DFT results

Formula, Space group, System, Functional, Remark, Result, measured
Ca2ScAsO6, Fm-3m, -, HSE06 hybrid DFT, -, calculated lowest direct band-gap energy E_dir 5.779 eV, -
strontia (SrO), "P63/mmc, no. 194", +1% biaxial strain in the (11-20) plane, DD-r²SCANH, -, calculated lowest direct band-gap energy E_dir 5.546 eV; optical transition energy (median) 11.18 eV, "SrO (Fm-3m): smallest direct gap 5.79 eV (at X, at an unstated temperature, by optical measurements, on a single crystal)"
HgAsP, "R3m, no. 160", -, HSE06 hybrid DFT, doubtful, calculated lowest direct band-gap energy E_dir 1.421 eV, -
Pb3SnSe4, C2/m, at 3 GPa, HSE06 hybrid DFT, -, calculated lowest direct band-gap energy E_dir 0.255 eV, -
Hf3Pb4O10, "I4/mmm, no. 139", -, mBJ, -, calculated lowest direct band-gap energy E_dir 3.205 eV, -
HfAgScTe4, "Imma, no. 74", -, HSE06 hybrid DFT, -, calculated lowest direct band-gap energy E_dir 0.287 eV, -
orthorhombic beryllium silicon nitride, -, -, HSE06@PBE, -, calculated lowest direct band-gap energy E_dir 6.728 eV, -
GaLiK2F6, "Fm-3m, no. 225", at 2.5 GPa, PBEsol+D3(BJ), -, calculated lowest direct band-gap energy E_dir 6.527 eV, -
Al2PAs, R-3m, -, HSE06 hybrid DFT, -, calculated lowest direct band-gap energy E_dir 1.253 eV, -
PbSrPBr, "Pmm2, no. 25", -, GW (G0W0@PBE), -, calculated lowest direct band-gap energy E_dir 2.000 eV; optical transition energy (median) 4.830 eV, -
HgCa2O3, "P-3m1, no. 164", -, GW (G0W0@r²SCAN), -, calculated lowest direct band-gap energy E_dir 2.894 eV, -
YAlCO, R-3m, -, AM05, -, calculated lowest direct band-gap energy E_dir 1.053 eV, -
Ga2In4Se5S, "P3m1, no. 156", -1.2% uniaxial strain along [1-100], B3PW91, -, calculated lowest direct band-gap energy E_dir 1.640 eV, -
BiInCs2I6, "Fm-3m, no. 225", -1.5% biaxial strain in the (111) plane, HSE06 hybrid DFT, -, calculated lowest direct band-gap energy E_dir 0.856 eV; strain-induced change in total energy 1.695 meV per atom; average in-plane stress (tensile positive) -0.212 GPa, -
Ga5InTe3Se3, "Cm, no. 8", -, r2SCAN meta-GGA, -, calculated lowest direct band-gap energy E_dir 1.379 eV, -
Ti4Bi2NaRbO12, "Amm2, no. 38", on the lattice of KNaBi2Ti4O12, GGA-PBEsol, doubtful: it relaxed to a cell whose proportions differ from the given one's by over 8%, calculated lowest direct band-gap energy E_dir 2.385 eV, -
C4H10N2O4, "Pccn, no. 56", +1% biaxial strain in the (010) plane, r²SCAN+D3(BJ), -, calculated lowest direct band-gap energy E_dir 5.666 eV, -
AlAgP2SeS5, "P1, no. 1", -, r2SCAN meta-GGA, -, calculated lowest direct band-gap energy E_dir 2.521 eV, -
FeNb2S6, Cm, -0.8% uniaxial strain along [010], MS0, -, calculated lowest direct band-gap energy E_dir 1.297 eV, -
SnRb2H5F, "I4mm, no. 107", -, DD-r²SCANH, -, calculated lowest direct band-gap energy E_dir 4.726 eV, -
Li2GeS3, Imm2, -, HSE06 hybrid DFT, -, calculated lowest direct band-gap energy E_dir 2.409 eV; optical transition energy (median) 7.438 eV, -
C3H5AuClN, "P21/m, no. 11", at 4 GPa, revPBE0, -, calculated lowest direct band-gap energy E_dir 5.100 eV, -
aluminum monoselenide (AlSe), "P63mc, no. 186", on the lattice of GaSe, RS-DDH, -, calculated lowest direct band-gap energy E_dir 2.924 eV, -
Bi2Y2Te3S3, Pm, -, HSE06+D3, -, calculated lowest direct band-gap energy E_dir 1.215 eV, -